We ran PET-OMat-S (machine-learned potential) on LiAlS2 (R-3m) and found that its mean atomic volume is 16 Å³ per atom.
Experiment gives FeSe (P4/nmm) a volume of 19.65 Å³/atom (293 K, diffraction). When FeSe (ferrous selenide) (Pnma) is calculated with DFT (LDA), the mean atomic volume is 13 Å³ per atom.
In experiments on YZn (Pm-3m), the volume is 22.90 Å³/atom (diffraction). When B2 YZn (Pm-3m) is calculated with DFT-r2SCAN, the mean atomic volume is 23 Å³ per atom.
When CsO3Br (R3m) is calculated with DFT-r2SCAN, the mean atomic volume is 20 Å³ per atom.
When CaPd₂As₂ (I4/mmm) (-3% biaxial strain parallel to (001)) is calculated with rSCAN, the mean atomic volume is 18 Å³ per atom.
When SnIn₂ (Fm3̄m) is calculated with BLYP+SOC, the mean atomic volume is 35 Å³ per atom.
In experiments on unstrained Cs2TiF6 (P-3m1), the volume is 18.59 Å³/atom (295 K, diffraction). When Cs2TiF6 (P-3m1) (-1.5% biaxial strain in the (0001) plane) is calculated with DFT-PBEsol, the mean atomic volume is 18 Å³ per atom.
We ran PET-OMAD-S (machine-learned potential) on In₄NAs₃ (Cmmm) and found that its mean atomic volume is 20 Å³ per atom.
When LiCu₄PBi₂ (P4/mmm) is calculated with PET-OMat-S (machine-learned potential), the mean atomic volume is 22 Å³ per atom.
We ran PET-OMat-S (machine-learned potential) on SrAuAs (P6₃/mmc) (+1.5% biaxial strain parallel to (101̄0)) and found that its mean atomic volume is 26 Å³ per atom.
When TaTi3Si3Ge (Pmm2) (+1.2% biaxial strain in the (001) plane) is calculated with DFT-PBEsol, the mean atomic volume is 15 Å³ per atom.
When cubic ScPb₂TaO₆ (Fm3̄m) is calculated with MACE-MPA-0 (machine-learned potential), the mean atomic volume is 14 Å³ per atom.
We ran PBE+D3(BJ) on SnNCl (P3m1) (-1% uniaxial strain along [1-100]) and found that its mean atomic volume is 18 Å³ per atom.
When La2GaAlO6 (R-3) is calculated with DFT-PBE, the mean atomic volume is 12 Å³ per atom.
We ran DFT-PBEsol on Tl₃AsSe₂S (Cm) (pressurized to 8 GPa) and found that its mean atomic volume is 23 Å³ per atom.
When RuIrCu₄Al₆ (P2/m) is calculated with DFT (LDA), the mean atomic volume is 14 Å³ per atom.
In experiments on HfN (Fm-3m), the volume is 11.53 Å³/atom (diffraction). When rock-salt hafnium mononitride is calculated with AM05, the mean atomic volume is 11 Å³ per atom.
When SbFeO₃ (P4mm) is calculated with rev-vdW-DF2, the mean atomic volume is 13 Å³ per atom.
When unstrained BN (P63/mmc) is measured, the volume is 9.04 Å³/atom (diffraction). We ran rVV10 on BN (boron nitride) (P6₃/mmc) (+2.4% biaxial strain parallel to (0001)) and found that its mean atomic volume is 10 Å³ per atom.
When Al2PAs (P3m1) (+1% biaxial strain in the (0001) plane) is calculated with GFN1-xTB (tight binding), the mean atomic volume is 22 Å³ per atom.
Experiment gives ScN (Fm-3m) a volume of 11.39 Å³/atom (diffraction). When zinc-blende scandium mononitride is calculated with SevenNet-0 (machine-learned potential), the mean atomic volume is 15 Å³ per atom.
We ran MACE-MPA-0 (machine-learned potential) on InGaAl₂O₆ (R3) (+0.5% biaxial strain parallel to (0001)) and found that its mean atomic volume is 10 Å³ per atom.
We ran PBE+D3 on alpha-sodium metaaluminate (+1.2% biaxial strain parallel to (0001)) and found that its mean atomic volume is 10 Å³ per atom.
We ran PET-OMAD-S (machine-learned potential) on Ti₂RuFeO₆ (R3) (pressurized to 4.5 GPa) and found that its mean atomic volume is 9 Å³ per atom.
When Co2Pt2GeSi3 (Pm) is calculated with DFT-PBEsol, the mean atomic volume is 13 Å³ per atom.
We ran DFT-PBEsol on NbMoCSi (P3m1) (ordered P3m1 structure with 14% unlike-atom pairs) and found that its mean atomic volume is 13 Å³ per atom.
When ScGaAlN₃ (P3m1) is calculated with PET-OMAD-S (machine-learned potential), the mean atomic volume is 12 Å³ per atom.
When Mo₂S₃Te (P6̄m2) (ordered P3m1 structure with 15% unlike-atom pairs) is calculated with MACE-MPA-0+D3(BJ) (machine-learned potential), the mean atomic volume is 19 Å³ per atom.
When MnS (Fm-3m) at ambient pressure is measured, the volume is 17.82 Å³/atom (diffraction). We ran r2SCAN+rVV10 on alpha-MnS (Fm-3m) (at 12 GPa) (remark: not the ground state) and found that its mean atomic volume is 15 Å³ per atom.
When Si₂GeO₆ (C222) (+1.6% biaxial strain parallel to (001)) is calculated with PET-OMat-S (machine-learned potential), the mean atomic volume is 15 Å³ per atom.
We ran SCAN on SbAlNAs (P3m1) and found that its mean atomic volume is 20 Å³ per atom.
When VMoN2 (R-3m) is calculated with PET-OMAD-S (machine-learned potential), the mean atomic volume is 9 Å³ per atom.